First-principles data

| compound | space group | case | measured | method | remark | result |
|---|---|---|---|---|---|---|
| NaAg4Cl5 | I4/mmm, No. 139 | uniaxial [001] strain of +1.5%, laterally clamped | - | PET-MAD-S 1.6+D3(BJ) (machine-learned potential) | - | lowest optical phonon frequency at Γ (imaginary shown as negative) 15.40 cm⁻¹ |
| Cs2RbInF4 | P2/m, No. 10 | - | - | PBEsol | - | lowest optical phonon frequency at Γ (imaginary shown as negative) -81.69 cm⁻¹; ε_∞ (isotropic average) 2.877; long-wavelength index of refraction (isotropic average) 1.696 |
| Ba2GaNbO6 | Fm-3m, No. 225 | +1.5% (111) biaxial strain | - | PBEsol | - | lowest optical phonon frequency at Γ (imaginary shown as negative) 115.8 cm⁻¹; ε_∞ (isotropic average) 5.161; long-wavelength index of refraction (isotropic average) 2.272; extraordinary minus ordinary refractive index -0.013 |
| RbLi2F3 | I4/mmm, No. 139 | - | - | PBEsol | - | lowest optical phonon frequency at Γ (imaginary shown as negative) 99.46 cm⁻¹; ε_∞ (isotropic average) 2.194; orientation-averaged phonon thermal conductivity at 300 K 3.107 W/mK; phonon thermal conductivity κ_ph in the plane normal to c at 300 K 3.661 W/mK; c-axis component of the lattice thermal conductivity tensor at 300 K 1.997 W/mK; average lattice thermal conductivity of the isotopically pure crystal at 300 K 3.115 W/mK |
| ZrScRh10 | C2/m | -1.5% uniaxial strain along [100] | - | PBEsol | - | lowest optical phonon frequency at Γ (imaginary shown as negative) 92.68 cm⁻¹ |
| Cs5AuO2Se | P4/mmm, No. 123 | - | - | r²SCAN | - | lowest optical phonon frequency at Γ (imaginary shown as negative) 26.77 cm⁻¹ |
| PbSnSe2 | P4/mmm, No. 123 | +1.6% (001) biaxial strain | - | LDA | - | lowest optical phonon frequency at Γ (imaginary shown as negative) -48.32 cm⁻¹ |
| V6AlGe | Pm-3, No. 200 | - | - | r²SCAN | - | lowest optical phonon frequency at Γ (imaginary shown as negative) 139.0 cm⁻¹ |
| Ba2ReH7 | Cm, No. 8 | -1.6% (001) biaxial strain | - | PBEsol | - | lowest optical phonon frequency at Γ (imaginary shown as negative) 78.07 cm⁻¹; ε_∞ (isotropic average) 4.729; long-wavelength index of refraction (isotropic average) 2.175 |
| kotulskite (PdTe) | P63/mmc | +2.4% biaxial strain in the (10-10) plane | unstrained PdTe (P63/mmc): electron–phonon coupling constant 0.7 (polycrystal, by McMillan's formula, McMillan formula from Tc and a Debye temperature of 200 K) | r²SCAN | - | lowest optical phonon frequency at Γ (imaginary shown as negative) 67.91 cm⁻¹; electron-phonon coupling constant λ 0.754; electronic mean free path at T = 300 K 4.480 nm |
| MgHg3S3Te | Pmn21 | on the lattice of CdHg3S3Te | - | PBEsol | - | lowest optical phonon frequency at Γ (imaginary shown as negative) 21.82 cm⁻¹ |
| Na2MgSnSe4 | I-4 | - | - | PBEsol | - | lowest optical phonon frequency at Γ (imaginary shown as negative) 49.87 cm⁻¹; ε_∞ (isotropic average) 5.193; long-wavelength index of refraction (isotropic average) 2.279; extraordinary minus ordinary refractive index 0.005 |
| Al4Te3SeAt4 | P1, No. 1 | - | - | HSE06+D3 | - | lowest optical phonon frequency at Γ (imaginary shown as negative) 20.06 cm⁻¹ |
| Mg2Cu3As | R-3m, No. 166 | - | - | r²SCAN | - | lowest optical phonon frequency at Γ (imaginary shown as negative) 87.57 cm⁻¹ |
| Mg2Pd2Al | Immm, No. 71 | +0.5% uniaxial strain parallel to [001] | - | HSE06 | - | lowest optical phonon frequency at Γ (imaginary shown as negative) 75.20 cm⁻¹ |
| NaAl2S3I | Cm, No. 8 | - | - | PET-MAD-S 1.6 (machine-learned potential) | - | lowest optical phonon frequency at Γ (imaginary shown as negative) 38.84 cm⁻¹ |
| ScLiZnAl | F-43m, No. 216 | - | - | PET-OMAD-S (machine-learned potential) | - | lowest optical phonon frequency at Γ (imaginary shown as negative) 194.6 cm⁻¹ |
| Hf2PdAl3 | R-3m | - | - | MACE-MPA-0 (machine-learned potential) | - | lowest optical phonon frequency at Γ (imaginary shown as negative) 94.33 cm⁻¹ |
| Ta3Nb3As3Sb2P | C2, No. 5 | - | - | PET-MAD-S 1.6 (machine-learned potential) | - | lowest optical phonon frequency at Γ (imaginary shown as negative) 82.61 cm⁻¹ |
| Al2Se2Te | I4_1md, No. 109 | -4.5% uniaxial strain parallel to [100] | - | r²SCAN | - | lowest optical phonon frequency at Γ (imaginary shown as negative) 52.75 cm⁻¹; ε_∞ (isotropic average) 5.466; long-wavelength index of refraction (isotropic average) 2.338 |
| TeSe2 | C2, No. 5 | - | - | SevenNet-l3i5+D3(BJ) (machine-learned potential) | doubtful: it relaxed to a cell whose proportions differ from the given one's by over 8% | lowest optical phonon frequency at Γ (imaginary shown as negative) 56.73 cm⁻¹ |
| Ca3TaN3 | Cmcm | - | - | PET-OMat-S (machine-learned potential) | - | lowest optical phonon frequency at Γ (imaginary shown as negative) 40.22 cm⁻¹; orientation-averaged phonon thermal conductivity at 300 K 5.346 W/mK; average lattice thermal conductivity of the isotopically pure crystal at 300 K 5.368 W/mK |
| Ca2HgNBi | P4/mmm, No. 123 | - | - | PET-OMAD-S (machine-learned potential) | - | lowest optical phonon frequency at Γ (imaginary shown as negative) 28.54 cm⁻¹ |
| BaCaZn2Sn2 | P-3m1, No. 164 | - | - | HSE06 | - | lowest optical phonon frequency at Γ (imaginary shown as negative) 41.66 cm⁻¹ |
| scheelite-type LuVO4 | I41/a | +4.5% shear strain between [100] and [001] | - | PBEsol | - | lowest optical phonon frequency at Γ (imaginary shown as negative) 107.2 cm⁻¹; ε_∞ (isotropic average) 5.349; long-wavelength index of refraction (isotropic average) 2.313 |
| LaTiPt2Zn | I-4m2, No. 119 | - | - | r²SCAN | - | lowest optical phonon frequency at Γ (imaginary shown as negative) 78.00 cm⁻¹ |
| Ba2GaAl | R3m | - | - | HSE06 | - | lowest optical phonon frequency at Γ (imaginary shown as negative) 53.72 cm⁻¹ |
| IrSi2 | Cmce, No. 64 | - | - | HSE06 | - | lowest optical phonon frequency at Γ (imaginary shown as negative) 105.4 cm⁻¹ |
| RbAg3Te2 | P-3m1, No. 164 | +1.6% (0001) biaxial strain | - | r2SCAN+D4 | - | lowest optical phonon frequency at Γ (imaginary shown as negative) 37.26 cm⁻¹; ε_∞ (isotropic average) 5.299; long-wavelength index of refraction (isotropic average) 2.302; extraordinary minus ordinary refractive index -0.120 |
| SrCaY2Au4Zn4 | C2/m, No. 12 | (001) in-plane biaxial strain of +2.4%, no out-of-plane cell relaxation | - | r²SCAN | - | lowest optical phonon frequency at Γ (imaginary shown as negative) 42.84 cm⁻¹ |
| TlScTe2 | R3m, No. 160 | - | - | BLYP | - | lowest optical phonon frequency at Γ (imaginary shown as negative) 34.71 cm⁻¹ |
| SbS2 | C2/m, No. 12 | +1% (001) biaxial strain | - | HSE06+D3(BJ) | - | lowest optical phonon frequency at Γ (imaginary shown as negative) 20.41 cm⁻¹ |